DFT results

trigonal Cd4Hg4Te7Se (space group P3m1, #156) (+0.8% equibiaxial strain in (10-10)) was studied in Stillinger-Weber (force field), where its cell volume per atom equals 33.3 Å³ per atom.
cubic CaTiO3 (at p = 4 GPa) was studied in rigid-ion Morse (force field), where its cell volume per atom equals 11.2 Å³ per atom. In experiments on CaTiO3 (Pnma) at ambient pressure, the volume is 11.18 Å³/atom (diffraction).